DFT results

According to Boltzmann equation in PET-MAD, on a structure that the potential relaxed and DFT didn't, Ca2Sn3O8 (P63mc, no. 186) (temperature: 300) has a ratio of coherences' conductivity κC to total lattice thermal conductivity at 300 K (Boltzmann equation, machine-learned force field) of 7.20 %, a 4ph share of the total scattering rate of heat-carrying phonons at 300 K (phonon BTE with an ML potential) of 3.1 %, a cutoff MFP giving half of the total lattice thermal conductivity at 300 K by the BTE with a machine-learned force field of 39.8 nm, a κL along a at 300 K (MLIP, BTE) of 7.04 W m⁻¹ K⁻¹, a MLIP-based phonon thermal conductivity in the b direction at 300 K from Boltzmann transport theory of 7.04 W m⁻¹ K⁻¹ and a κL along c at 300 K (MLIP-BTE) of 3.28 W m⁻¹ K⁻¹. According to Boltzmann equation in PET-MAD, on a structure that the potential relaxed and DFT didn't, Cd4BeTe5 (I-4, no. 82) (temperature: 300) has a ratio of coherences' conductivity κC to total lattice thermal conductivity at 300 K (Boltzmann equation, machine-learned force field) of 2.00 %, a 4ph share of the total scattering rate of heat-carrying phonons at 300 K (phonon BTE with an ML potential) of 18.8 %, a cutoff MFP giving half of the total lattice thermal conductivity at 300 K by the BTE with a machine-learned force field of 194.3 nm, a κL along a at 300 K (MLIP, BTE) of 4.33 W m⁻¹ K⁻¹, a MLIP-based phonon thermal conductivity in the b direction at 300 K from Boltzmann transport theory of 4.33 W m⁻¹ K⁻¹ and a κL along c at 300 K (MLIP-BTE) of 4.12 W m⁻¹ K⁻¹. At the Boltzmann equation in PET-MAD, on a structure that the potential relaxed and DFT didn't level, MgZn2BeO4 (I-42m, no. 121) (temperature: 300) shows a ratio of coherences' conductivity κC to total lattice thermal conductivity at 300 K (Boltzmann equation, machine-learned force field) of 1.00 %, a 4ph share of the total scattering rate of heat-carrying phonons at 300 K (phonon BTE with an ML potential) of 5.0 %, a cutoff MFP giving half of the total lattice thermal conductivity at 300 K by the BTE with a machine-learned force field of 69.6 nm, a κL along a at 300 K (MLIP, BTE) of 29.99 W m⁻¹ K⁻¹, a MLIP-based phonon thermal conductivity in the b direction at 300 K from Boltzmann transport theory of 29.99 W m⁻¹ K⁻¹ and a κL along c at 300 K (MLIP-BTE) of 23.42 W m⁻¹ K⁻¹. At the Boltzmann equation in PET-MAD, on a structure that the potential relaxed and DFT didn't level, CuPt-ordered Ga0.5Al0.5As (temperature: 300) shows a ratio of coherences' conductivity κC to total lattice thermal conductivity at 300 K (Boltzmann equation, machine-learned force field) of 0.19 %, a 4ph share of the total scattering rate of heat-carrying phonons at 300 K (phonon BTE with an ML potential) of 11.5 %, a cutoff MFP giving half of the total lattice thermal conductivity at 300 K by the BTE with a machine-learned force field of 188.4 nm, a κL along a at 300 K (MLIP, BTE) of 42.25 W m⁻¹ K⁻¹, a MLIP-based phonon thermal conductivity in the b direction at 300 K from Boltzmann transport theory of 42.25 W m⁻¹ K⁻¹ and a κL along c at 300 K (MLIP-BTE) of 35.17 W m⁻¹ K⁻¹. In the lab, Ga0.5Al0.5As (alloy, F-43m) shows a thermal conductivity of 11 W/(m K) (alloy). At the Boltzmann equation in PET-OMat, on a structure that the potential relaxed and DFT didn't level, thortveitite-type Sc2Si2O7 (temperature: 300) shows a ratio of coherences' conductivity κC to total lattice thermal conductivity at 300 K (Boltzmann equation, machine-learned force field) of 5.22 %, a 4ph share of the total scattering rate of heat-carrying phonons at 300 K (phonon BTE with an ML potential) of 11.5 %, a cutoff MFP giving half of the total lattice thermal conductivity at 300 K by the BTE with a machine-learned force field of 31.9 nm, a κL along a at 300 K (MLIP, BTE) of 8.15 W m⁻¹ K⁻¹, a MLIP-based phonon thermal conductivity in the b direction at 300 K from Boltzmann transport theory of 7.69 W m⁻¹ K⁻¹ and a κL along c at 300 K (MLIP-BTE) of 8.74 W m⁻¹ K⁻¹. Experiment gives it a thermal conductivity of 9.3 W/(m K) (polycrystal, 295 K, steady-state thermoreflectance). According to Boltzmann equation in PET-OMat, on a structure that the potential relaxed and DFT didn't, Ac2O3 (P-3m1) (temperature: 300) has a ratio of coherences' conductivity κC to total lattice thermal conductivity at 300 K (Boltzmann equation, machine-learned force field) of 8.19 %, a 4ph share of the total scattering rate of heat-carrying phonons at 300 K (phonon BTE with an ML potential) of 18.4 %, a cutoff MFP giving half of the total lattice thermal conductivity at 300 K by the BTE with a machine-learned force field of 7.8 nm, a κL along a at 300 K (MLIP, BTE) of 2.86 W m⁻¹ K⁻¹, a MLIP-based phonon thermal conductivity in the b direction at 300 K from Boltzmann transport theory of 2.86 W m⁻¹ K⁻¹ and a κL along c at 300 K (MLIP-BTE) of 2.29 W m⁻¹ K⁻¹. At the Boltzmann equation in PET-MAD, on a structure that the potential relaxed and DFT didn't level, InP (F-43m, no. 216) (temperature: 300) shows a ratio of coherences' conductivity κC to total lattice thermal conductivity at 300 K (Boltzmann equation, machine-learned force field) of 0.79 %, a 4ph share of the total scattering rate of heat-carrying phonons at 300 K (phonon BTE with an ML potential) of 32.8 %, a cutoff MFP giving half of the total lattice thermal conductivity at 300 K by the BTE with a machine-learned force field of 563.2 nm, a κL along a at 300 K (MLIP, BTE) of 67.03 W m⁻¹ K⁻¹, a MLIP-based phonon thermal conductivity in the b direction at 300 K from Boltzmann transport theory of 67.03 W m⁻¹ K⁻¹ and a κL along c at 300 K (MLIP-BTE) of 67.03 W m⁻¹ K⁻¹. When InP (F-43m) is measured, the thermal conductivity is 70 W/(m K) (zincblende, 298 K) and the thermal conductivity is 0.7 W/(cm K) (zincblende, 300 K). At the Boltzmann equation in PET-MAD, on a structure that the potential relaxed and DFT didn't level, FeSe2 (Pa-3) (temperature: 300) shows a ratio of coherences' conductivity κC to total lattice thermal conductivity at 300 K (Boltzmann equation, machine-learned force field) of 2.00 %, a 4ph share of the total scattering rate of heat-carrying phonons at 300 K (phonon BTE with an ML potential) of 5.0 %, a cutoff MFP giving half of the total lattice thermal conductivity at 300 K by the BTE with a machine-learned force field of 41.0 nm, a κL along a at 300 K (MLIP, BTE) of 23.32 W m⁻¹ K⁻¹, a MLIP-based phonon thermal conductivity in the b direction at 300 K from Boltzmann transport theory of 23.32 W m⁻¹ K⁻¹ and a κL along c at 300 K (MLIP-BTE) of 23.32 W m⁻¹ K⁻¹. As measured, FeSe2 (Pnnm) has a thermal conductivity of 7.96 W/(m K) (polycrystal, 99.7% dense, 300 K, less the electrons' part, laser flash). At the Boltzmann equation in PET-MAD, on a structure that the potential relaxed and DFT didn't level, orthorhombic perovskite CaTiO3 (temperature: 300) shows a ratio of coherences' conductivity κC to total lattice thermal conductivity at 300 K (Boltzmann equation, machine-learned force field) of 30.76 %, a 4ph share of the total scattering rate of heat-carrying phonons at 300 K (phonon BTE with an ML potential) of 15.1 %, a cutoff MFP giving half of the total lattice thermal conductivity at 300 K by the BTE with a machine-learned force field of 2.8 nm, a κL along a at 300 K (MLIP, BTE) of 4.72 W m⁻¹ K⁻¹, a MLIP-based phonon thermal conductivity in the b direction at 300 K from Boltzmann transport theory of 4.56 W m⁻¹ K⁻¹ and a κL along c at 300 K (MLIP-BTE) of 4.19 W m⁻¹ K⁻¹. Experimentally, it has a thermal conductivity of 0.0439 W/(cm K) (335.2 K). At the Boltzmann equation in PET-MAD, on a structure that the potential relaxed and DFT didn't level, SrZrN2 (R-3m, no. 166) (temperature: 300) shows a ratio of coherences' conductivity κC to total lattice thermal conductivity at 300 K (Boltzmann equation, machine-learned force field) of 4.92 %, a 4ph share of the total scattering rate of heat-carrying phonons at 300 K (phonon BTE with an ML potential) of 17.2 %, a cutoff MFP giving half of the total lattice thermal conductivity at 300 K by the BTE with a machine-learned force field of 11.2 nm, a κL along a at 300 K (MLIP, BTE) of 6.81 W m⁻¹ K⁻¹, a MLIP-based phonon thermal conductivity in the b direction at 300 K from Boltzmann transport theory of 6.81 W m⁻¹ K⁻¹ and a κL along c at 300 K (MLIP-BTE) of 6.07 W m⁻¹ K⁻¹. At the Boltzmann equation in PET-MAD, on a structure that the potential relaxed and DFT didn't level, Sc4Ge3O12 (P-1, no. 2) (temperature: 300, grain: 20) shows a ratio of coherences' conductivity κC to total lattice thermal conductivity at 300 K (Boltzmann equation, machine-learned force field) of 16.43 %, a 4ph share of the total scattering rate of heat-carrying phonons at 300 K (phonon BTE with an ML potential) of 3.7 %, a cutoff MFP giving half of the total lattice thermal conductivity at 300 K by the BTE with a machine-learned force field of 22.8 nm, a κL along a at 300 K (MLIP, BTE) of 5.28 W m⁻¹ K⁻¹, a MLIP-based phonon thermal conductivity in the b direction at 300 K from Boltzmann transport theory of 6.02 W m⁻¹ K⁻¹ and a κL along c at 300 K (MLIP-BTE) of 4.78 W m⁻¹ K⁻¹. According to Boltzmann equation in PET-MAD, on a structure that the potential relaxed and DFT didn't, CdSe (F-43m, no. 216) (temperature: 300) has a ratio of coherences' conductivity κC to total lattice thermal conductivity at 300 K (Boltzmann equation, machine-learned force field) of 2.12 %, a 4ph share of the total scattering rate of heat-carrying phonons at 300 K (phonon BTE with an ML potential) of 44.8 %, a cutoff MFP giving half of the total lattice thermal conductivity at 300 K by the BTE with a machine-learned force field of 282.8 nm, a κL along a at 300 K (MLIP, BTE) of 9.61 W m⁻¹ K⁻¹, a MLIP-based phonon thermal conductivity in the b direction at 300 K from Boltzmann transport theory of 9.61 W m⁻¹ K⁻¹ and a κL along c at 300 K (MLIP-BTE) of 9.61 W m⁻¹ K⁻¹. In experiments on CdSe (hexagonal, point group 6mm, P63mc), the thermal conductivity is 6.2 W/(m K) (single crystal, in the basal plane, 293 K) and the thermal conductivity is 6.9 W/(m K) (single crystal, along c, 293 K). According to Boltzmann equation in PET-MAD, on a structure that the potential relaxed and DFT didn't, CdAl4As4S (R3m, no. 160) (temperature: 300) has a ratio of coherences' conductivity κC to total lattice thermal conductivity at 300 K (Boltzmann equation, machine-learned force field) of 1.00 %, a 4ph share of the total scattering rate of heat-carrying phonons at 300 K (phonon BTE with an ML potential) of 14.0 %, a cutoff MFP giving half of the total lattice thermal conductivity at 300 K by the BTE with a machine-learned force field of 98.0 nm, a κL along a at 300 K (MLIP, BTE) of 26.45 W m⁻¹ K⁻¹, a MLIP-based phonon thermal conductivity in the b direction at 300 K from Boltzmann transport theory of 26.45 W m⁻¹ K⁻¹ and a κL along c at 300 K (MLIP-BTE) of 8.81 W m⁻¹ K⁻¹. According to Boltzmann equation in PET-MAD, on a structure that the potential relaxed and DFT didn't, baddeleyite-type TaON (temperature: 300, grain: 20) has a ratio of coherences' conductivity κC to total lattice thermal conductivity at 300 K (Boltzmann equation, machine-learned force field) of 1.49 %, a 4ph share of the total scattering rate of heat-carrying phonons at 300 K (phonon BTE with an ML potential) of 2.4 %, a cutoff MFP giving half of the total lattice thermal conductivity at 300 K by the BTE with a machine-learned force field of 50.8 nm, a κL along a at 300 K (MLIP, BTE) of 20.17 W m⁻¹ K⁻¹, a MLIP-based phonon thermal conductivity in the b direction at 300 K from Boltzmann transport theory of 22.25 W m⁻¹ K⁻¹ and a κL along c at 300 K (MLIP-BTE) of 20.97 W m⁻¹ K⁻¹. According to Boltzmann equation in PET-MAD, on a structure that the potential relaxed and DFT didn't, La3GaSe6 (Cmc21, no. 36) (temperature: 300) has a ratio of coherences' conductivity κC to total lattice thermal conductivity at 300 K (Boltzmann equation, machine-learned force field) of 9.77 %, a 4ph share of the total scattering rate of heat-carrying phonons at 300 K (phonon BTE with an ML potential) of 4.7 %, a cutoff MFP giving half of the total lattice thermal conductivity at 300 K by the BTE with a machine-learned force field of 40.8 nm, a κL along a at 300 K (MLIP, BTE) of 1.67 W m⁻¹ K⁻¹, a MLIP-based phonon thermal conductivity in the b direction at 300 K from Boltzmann transport theory of 1.38 W m⁻¹ K⁻¹ and a κL along c at 300 K (MLIP-BTE) of 1.82 W m⁻¹ K⁻¹. According to Boltzmann equation in PET-MAD, on a structure that the potential relaxed and DFT didn't, Ca2In2S5 (P-3m1, no. 164) (temperature: 300) has a ratio of coherences' conductivity κC to total lattice thermal conductivity at 300 K (Boltzmann equation, machine-learned force field) of 1.75 %, a 4ph share of the total scattering rate of heat-carrying phonons at 300 K (phonon BTE with an ML potential) of 10.5 %, a cutoff MFP giving half of the total lattice thermal conductivity at 300 K by the BTE with a machine-learned force field of 43.0 nm, a κL along a at 300 K (MLIP, BTE) of 11.17 W m⁻¹ K⁻¹, a MLIP-based phonon thermal conductivity in the b direction at 300 K from Boltzmann transport theory of 11.17 W m⁻¹ K⁻¹ and a κL along c at 300 K (MLIP-BTE) of 1.08 W m⁻¹ K⁻¹. According to Boltzmann equation in PET-MAD, on a structure that the potential relaxed and DFT didn't, AgZn2InS4 (I-4) (temperature: 300, grain: 20) has a ratio of coherences' conductivity κC to total lattice thermal conductivity at 300 K (Boltzmann equation, machine-learned force field) of 3.78 %, a 4ph share of the total scattering rate of heat-carrying phonons at 300 K (phonon BTE with an ML potential) of 23.2 %, a cutoff MFP giving half of the total lattice thermal conductivity at 300 K by the BTE with a machine-learned force field of 40.2 nm, a κL along a at 300 K (MLIP, BTE) of 2.85 W m⁻¹ K⁻¹, a MLIP-based phonon thermal conductivity in the b direction at 300 K from Boltzmann transport theory of 2.85 W m⁻¹ K⁻¹ and a κL along c at 300 K (MLIP-BTE) of 2.16 W m⁻¹ K⁻¹. At the Boltzmann equation in PET-MAD, on a structure that the potential relaxed and DFT didn't level, CaMg2Al2N4 (Cm, no. 8) (temperature: 300, grain: 20) shows a ratio of coherences' conductivity κC to total lattice thermal conductivity at 300 K (Boltzmann equation, machine-learned force field) of 2.41 %, a 4ph share of the total scattering rate of heat-carrying phonons at 300 K (phonon BTE with an ML potential) of 9.9 %, a cutoff MFP giving half of the total lattice thermal conductivity at 300 K by the BTE with a machine-learned force field of 24.0 nm, a κL along a at 300 K (MLIP, BTE) of 8.38 W m⁻¹ K⁻¹, a MLIP-based phonon thermal conductivity in the b direction at 300 K from Boltzmann transport theory of 16.50 W m⁻¹ K⁻¹ and a κL along c at 300 K (MLIP-BTE) of 8.72 W m⁻¹ K⁻¹. At the Boltzmann equation in PET-MAD, on a structure that the potential relaxed and DFT didn't level, Ca2FeH6 (Fm-3m, no. 225) (temperature: 300) shows a ratio of coherences' conductivity κC to total lattice thermal conductivity at 300 K (Boltzmann equation, machine-learned force field) of 1.05 %, a 4ph share of the total scattering rate of heat-carrying phonons at 300 K (phonon BTE with an ML potential) of 13.8 %, a cutoff MFP giving half of the total lattice thermal conductivity at 300 K by the BTE with a machine-learned force field of 62.7 nm, a κL along a at 300 K (MLIP, BTE) of 28.60 W m⁻¹ K⁻¹, a MLIP-based phonon thermal conductivity in the b direction at 300 K from Boltzmann transport theory of 28.60 W m⁻¹ K⁻¹ and a κL along c at 300 K (MLIP-BTE) of 28.60 W m⁻¹ K⁻¹. At the Boltzmann equation in PET-MAD, on a structure that the potential relaxed and DFT didn't level, WTe3O12 (P-1, no. 2) (temperature: 300, grain: 20) shows a ratio of coherences' conductivity κC to total lattice thermal conductivity at 300 K (Boltzmann equation, machine-learned force field) of 1.31 %, a 4ph share of the total scattering rate of heat-carrying phonons at 300 K (phonon BTE with an ML potential) of 2.8 %, a cutoff MFP giving half of the total lattice thermal conductivity at 300 K by the BTE with a machine-learned force field of 60.0 nm, a κL along a at 300 K (MLIP, BTE) of 29.48 W m⁻¹ K⁻¹, a MLIP-based phonon thermal conductivity in the b direction at 300 K from Boltzmann transport theory of 34.56 W m⁻¹ K⁻¹ and a κL along c at 300 K (MLIP-BTE) of 29.87 W m⁻¹ K⁻¹. According to Boltzmann equation in PET-OMat, on a structure that the potential relaxed and DFT didn't, CuMn4GaS8 (F-43m, no. 216) (temperature: 300) has a ratio of coherences' conductivity κC to total lattice thermal conductivity at 300 K (Boltzmann equation, machine-learned force field) of 3.00 %, a 4ph share of the total scattering rate of heat-carrying phonons at 300 K (phonon BTE with an ML potential) of 4.0 %, a cutoff MFP giving half of the total lattice thermal conductivity at 300 K by the BTE with a machine-learned force field of 100.4 nm, a κL along a at 300 K (MLIP, BTE) of 9.50 W m⁻¹ K⁻¹, a MLIP-based phonon thermal conductivity in the b direction at 300 K from Boltzmann transport theory of 9.50 W m⁻¹ K⁻¹ and a κL along c at 300 K (MLIP-BTE) of 9.50 W m⁻¹ K⁻¹. According to Boltzmann equation in PET-MAD, on a structure that the potential relaxed and DFT didn't, AlSiSe3 (P-31m, no. 162) (temperature: 300, grain: 20) has a ratio of coherences' conductivity κC to total lattice thermal conductivity at 300 K (Boltzmann equation, machine-learned force field) of 4.18 %, a 4ph share of the total scattering rate of heat-carrying phonons at 300 K (phonon BTE with an ML potential) of 3.8 %, a cutoff MFP giving half of the total lattice thermal conductivity at 300 K by the BTE with a machine-learned force field of 57.9 nm, a κL along a at 300 K (MLIP, BTE) of 9.71 W m⁻¹ K⁻¹, a MLIP-based phonon thermal conductivity in the b direction at 300 K from Boltzmann transport theory of 9.71 W m⁻¹ K⁻¹ and a κL along c at 300 K (MLIP-BTE) of 1.25 W m⁻¹ K⁻¹. According to Boltzmann equation in PET-MAD, on a structure that the potential relaxed and DFT didn't, Ga2BiP (I-42d) (temperature: 300) has a ratio of coherences' conductivity κC to total lattice thermal conductivity at 300 K (Boltzmann equation, machine-learned force field) of 1.00 %, a 4ph share of the total scattering rate of heat-carrying phonons at 300 K (phonon BTE with an ML potential) of 12.0 %, a cutoff MFP giving half of the total lattice thermal conductivity at 300 K by the BTE with a machine-learned force field of 206.3 nm, a κL along a at 300 K (MLIP, BTE) of 11.61 W m⁻¹ K⁻¹, a MLIP-based phonon thermal conductivity in the b direction at 300 K from Boltzmann transport theory of 11.61 W m⁻¹ K⁻¹ and a κL along c at 300 K (MLIP-BTE) of 9.08 W m⁻¹ K⁻¹. At the Boltzmann equation in PET-MAD, on a structure that the potential relaxed and DFT didn't level, InGeTe3 (P-31m) (temperature: 300) shows a ratio of coherences' conductivity κC to total lattice thermal conductivity at 300 K (Boltzmann equation, machine-learned force field) of 5.64 %, a 4ph share of the total scattering rate of heat-carrying phonons at 300 K (phonon BTE with an ML potential) of 7.1 %, a cutoff MFP giving half of the total lattice thermal conductivity at 300 K by the BTE with a machine-learned force field of 33.2 nm, a κL along a at 300 K (MLIP, BTE) of 2.14 W m⁻¹ K⁻¹, a MLIP-based phonon thermal conductivity in the b direction at 300 K from Boltzmann transport theory of 2.14 W m⁻¹ K⁻¹ and a κL along c at 300 K (MLIP-BTE) of 0.64 W m⁻¹ K⁻¹. Measurements on InGeTe3 (R-3) find a thermal conductivity of 0.75 W/(m K) (polycrystal, 95% dense, 295 K, laser flash). At the Boltzmann equation in PET-MAD, on a structure that the potential relaxed and DFT didn't level, Cu2CdSnSeS3 (Cm, no. 8) (temperature: 300) shows a ratio of coherences' conductivity κC to total lattice thermal conductivity at 300 K (Boltzmann equation, machine-learned force field) of 3.00 %, a 4ph share of the total scattering rate of heat-carrying phonons at 300 K (phonon BTE with an ML potential) of 19.0 %, a cutoff MFP giving half of the total lattice thermal conductivity at 300 K by the BTE with a machine-learned force field of 110.9 nm, a κL along a at 300 K (MLIP, BTE) of 4.67 W m⁻¹ K⁻¹, a MLIP-based phonon thermal conductivity in the b direction at 300 K from Boltzmann transport theory of 3.99 W m⁻¹ K⁻¹ and a κL along c at 300 K (MLIP-BTE) of 4.19 W m⁻¹ K⁻¹. At the Boltzmann equation in PET-MAD, on a structure that the potential relaxed and DFT didn't level, BaSn2O5 (Pbam, no. 55) (temperature: 300) shows a ratio of coherences' conductivity κC to total lattice thermal conductivity at 300 K (Boltzmann equation, machine-learned force field) of 4.76 %, a 4ph share of the total scattering rate of heat-carrying phonons at 300 K (phonon BTE with an ML potential) of 4.4 %, a cutoff MFP giving half of the total lattice thermal conductivity at 300 K by the BTE with a machine-learned force field of 73.3 nm, a κL along a at 300 K (MLIP, BTE) of 6.55 W m⁻¹ K⁻¹, a MLIP-based phonon thermal conductivity in the b direction at 300 K from Boltzmann transport theory of 7.97 W m⁻¹ K⁻¹ and a κL along c at 300 K (MLIP-BTE) of 8.86 W m⁻¹ K⁻¹. According to Boltzmann equation in PET-MAD, on a structure that the potential relaxed and DFT didn't, CdS (F-43m, no. 216) (temperature: 300) has a ratio of coherences' conductivity κC to total lattice thermal conductivity at 300 K (Boltzmann equation, machine-learned force field) of 1.33 %, a 4ph share of the total scattering rate of heat-carrying phonons at 300 K (phonon BTE with an ML potential) of 42.8 %, a cutoff MFP giving half of the total lattice thermal conductivity at 300 K by the BTE with a machine-learned force field of 158.7 nm, a κL along a at 300 K (MLIP, BTE) of 13.66 W m⁻¹ K⁻¹, a MLIP-based phonon thermal conductivity in the b direction at 300 K from Boltzmann transport theory of 13.66 W m⁻¹ K⁻¹ and a κL along c at 300 K (MLIP-BTE) of 13.66 W m⁻¹ K⁻¹. Experiment gives CdS (greenockite, P63mc) a thermal conductivity of 14 W/(m K) (in the basal plane). Experiment gives CdS (phase not stated) a thermal conductivity of 20 W/(m K) (along c, 300 K, impurities at least 1e16 cm-3). According to Boltzmann equation in PET-OMat, on a structure that the potential relaxed and DFT didn't, Na4UO5 (I4/m, no. 87) (temperature: 300) has a ratio of coherences' conductivity κC to total lattice thermal conductivity at 300 K (Boltzmann equation, machine-learned force field) of 6.83 %, a 4ph share of the total scattering rate of heat-carrying phonons at 300 K (phonon BTE with an ML potential) of 9.6 %, a cutoff MFP giving half of the total lattice thermal conductivity at 300 K by the BTE with a machine-learned force field of 34.4 nm, a κL along a at 300 K (MLIP, BTE) of 3.69 W m⁻¹ K⁻¹, a MLIP-based phonon thermal conductivity in the b direction at 300 K from Boltzmann transport theory of 3.69 W m⁻¹ K⁻¹ and a κL along c at 300 K (MLIP-BTE) of 6.18 W m⁻¹ K⁻¹. At the Boltzmann equation in PET-MAD, on a structure that the potential relaxed and DFT didn't level, BeAl2SiN4 (I-4, no. 82) (temperature: 300) shows a ratio of coherences' conductivity κC to total lattice thermal conductivity at 300 K (Boltzmann equation, machine-learned force field) of 0.09 %, a 4ph share of the total scattering rate of heat-carrying phonons at 300 K (phonon BTE with an ML potential) of 1.7 %, a cutoff MFP giving half of the total lattice thermal conductivity at 300 K by the BTE with a machine-learned force field of 156.7 nm, a κL along a at 300 K (MLIP, BTE) of 131.71 W m⁻¹ K⁻¹, a MLIP-based phonon thermal conductivity in the b direction at 300 K from Boltzmann transport theory of 131.71 W m⁻¹ K⁻¹ and a κL along c at 300 K (MLIP-BTE) of 113.63 W m⁻¹ K⁻¹. At the Boltzmann equation in PET-MAD, on a structure that the potential relaxed and DFT didn't level, Ca2GeO4 (P21/c, no. 14) (temperature: 300) shows a ratio of coherences' conductivity κC to total lattice thermal conductivity at 300 K (Boltzmann equation, machine-learned force field) of 30.66 %, a 4ph share of the total scattering rate of heat-carrying phonons at 300 K (phonon BTE with an ML potential) of 9.8 %, a cutoff MFP giving half of the total lattice thermal conductivity at 300 K by the BTE with a machine-learned force field of 6.7 nm, a κL along a at 300 K (MLIP, BTE) of 2.42 W m⁻¹ K⁻¹, a MLIP-based phonon thermal conductivity in the b direction at 300 K from Boltzmann transport theory of 2.55 W m⁻¹ K⁻¹ and a κL along c at 300 K (MLIP-BTE) of 2.31 W m⁻¹ K⁻¹. In the lab, Ca2GeO4 (cunyite, Pnma) shows a thermal conductivity of 0.03 W/(cm K) (298 K, Cr4+-doped laser crystal). According to Boltzmann equation in PET-MAD, on a structure that the potential relaxed and DFT didn't, SrCa2CdO4 (Cmmm, no. 65) (temperature: 300) has a ratio of coherences' conductivity κC to total lattice thermal conductivity at 300 K (Boltzmann equation, machine-learned force field) of 5.25 %, a 4ph share of the total scattering rate of heat-carrying phonons at 300 K (phonon BTE with an ML potential) of 12.8 %, a cutoff MFP giving half of the total lattice thermal conductivity at 300 K by the BTE with a machine-learned force field of 28.1 nm, a κL along a at 300 K (MLIP, BTE) of 6.39 W m⁻¹ K⁻¹, a MLIP-based phonon thermal conductivity in the b direction at 300 K from Boltzmann transport theory of 6.39 W m⁻¹ K⁻¹ and a κL along c at 300 K (MLIP-BTE) of 7.71 W m⁻¹ K⁻¹. At the Boltzmann equation in PET-OMat, on a structure that the potential relaxed and DFT didn't level, ZnGa2O4 (Fd-3m, no. 227) (temperature: 300) shows a ratio of coherences' conductivity κC to total lattice thermal conductivity at 300 K (Boltzmann equation, machine-learned force field) of 3.87 %, a 4ph share of the total scattering rate of heat-carrying phonons at 300 K (phonon BTE with an ML potential) of 3.8 %, a cutoff MFP giving half of the total lattice thermal conductivity at 300 K by the BTE with a machine-learned force field of 107.4 nm, a κL along a at 300 K (MLIP, BTE) of 18.51 W m⁻¹ K⁻¹, a MLIP-based phonon thermal conductivity in the b direction at 300 K from Boltzmann transport theory of 18.51 W m⁻¹ K⁻¹ and a κL along c at 300 K (MLIP-BTE) of 18.51 W m⁻¹ K⁻¹. Experimentally, it has a thermal conductivity of 22.1 W/(m K) (spinel, single crystal, 298 K) and a thermal conductivity of 22.9 W/(m K) (single crystal, 295 K, 2-omega method).